Calculated properties

| Crystal | Space group | System | Functional | Remark | Calculated band gap [eV] | experiment |
|---|---|---|---|---|---|---|
| ordered In₀.₅Al₀.₅P₀.₅As₀.₅(11-20) slab | R3m | 6.2 Å slab | HSE06 | - | 1.11 | - |
| WSSe | P-3m1 | sheet, 1 layer | HSE06@PBE | - | 2.37 | WSSe (P3m1): optical gap 1.84 eV (film, 1 layer, photoluminescence band centre) |
| SrLi | Pm-3m | - | PBE | - | 0.00 | - |
| InSbSeSTe | - | freestanding sheet | HSEsol | - | 1.13 | - |
| LiCoAs(001) slab | P4/nmm | 18.2 Å slab | LDA (VWN) | - | 0.00 | - |
| Ni₂B(100) slab | I4/mcm | 5.0 Å slab | PBE | - | 0.00 | bulk Ni2B (I4/mcm): band gap 0 eV (metallic, no gap) |
| Ba2ZrSnO6 | P4/mmm | - | PBEsol | - | 2.35 | BaZr0.5Sn0.5O3 (alloy, Pm-3m): band gap 4.2 eV (UV-vis diffuse reflectance at room temperature) |
| Pd₃IrPt₂Ge₃ | Pm | - | revTPSS | - | 0.00 | - |
| Pt2Mo-type VNi₂(110) slab | Immm | 10.2 Å slab | PBEsol | - | 0.00 | - |
| In2GaAlSb3As | Cm | - | r2SCAN | - | 0.56 | - |
| rock-salt NbC | Fm-3m | - | RPBE | - | 0.00 | band gap 0 eV (NaCl type, a metal, no gap) |
| NaTaO₃ | R3c | - | HSE06@PBE | - | 4.57 | NaTaO3 (orthorhombic, Pnma): band gap 4.1 eV (direct) |
| Y2BiO2 | I4/mmm | - | r2SCAN | - | 0.00 | band gap 0 eV (a metal, no gap) |
| LiNbO2 | P63/mmc | - | HSE06@PBE | - | 2.38 | - |
| BiSbSe₃(100) slab | Pnma | 17.4 Å slab | HSE06 | - | 1.47 | - |
| Fe5Ni2 | C2/m | (100) surface, 8.2 Å film | r2SCAN | - | 0.00 | - |
| ordered Cs₀.₅Rb₀.₅F(11-20) slab | R-3m | 8.4 Å slab | PBE | - | 4.28 | - |
| orthorhombic CsPbBr₃(010) slab | - | 6.8 Å slab | PBE+D3(BJ) | - | 3.51 | - |
| WGeSi(100) slab | Cmcm | 6.9 Å slab | LDA | - | 0.00 | - |
| B2 NiMn | Pm-3m | (110) surface, 6.1 Å film | vdW-DF2 | - | 0.00 | bulk NiMn (L1_0, P4/mmm): band gap 0 eV (a metal, no gap) |
| ordered Al₀.₅Ga₀.₅B₅N₅As | P1 | - | r2SCAN+D3(BJ)-ATM | doubtful: so small a gap may close between the k-points | 0.02 | - |
| Al₂SiO₅(001) slab | Cmcm | 4.5 Å slab | PBE | - | 2.81 | bulk Al2SiO5 (Pnma): band gap 9.1 eV (single crystal, XPS valence edge plus core-level electron energy loss onset) |
| NiAs-type CrTe(10-10) slab | - | 14.0 Å slab | r2SCAN | - | 0.00 | bulk CrTe (B8_1 (NiAs type), P63/mmc): band gap 0 eV (metallic, no gap) |
| MnFe3 | R-3m | (11-20) surface, 7.2 Å film | PBEsol | doubtful | 0.00 | - |